Compound  Space group  System  Theory  Result  observed
CaAg3Si2  Cmmm  -  HSEsol+SOC  calculated band gap 0.00 eV  -
BN  F-43m  +2.25% shear strain between [110] and [001]  AK13  calculated band gap 5.57 eV  unstrained BN (cubic, F-43m): band gap = 6.4 eV
In₃AgLa  I4mm, #107  -  MACE-MPA-0 (machine-learned potential)  formation energy -0.37 eV per atom  -
ScAgGa  P-6m2  -  HSE06  formation energy -0.48 eV per atom  -
Zn₄S₂SeTe  P4mm, #99  -  PET-MAD-S 1.6 (machine-learned potential)  formation energy -0.57 eV per atom  -
ordered Mg₀.₅Zn₀.₅O  P3m1, #156  +1.5% uniaxial strain along [0001]  HSE06  calculated smallest direct gap 3.477 eV  Mg0.5Zn0.5O (alloy, P63mc): band gap = 4.5 eV (film)
Ni₂Pt₄ZrHf  I4/mmm, #139  -  sX-LDA  density of states within about 0.4 eV of the Fermi level 0.367 states/eV per atom  -
Ag2ZnSnS4  Pc  -0.75% biaxial strain in the (001) plane  N12  energy relative to the unstrained cell 0.877 meV/atom; mean in-plane stress, positive in tension -0.664 GPa  -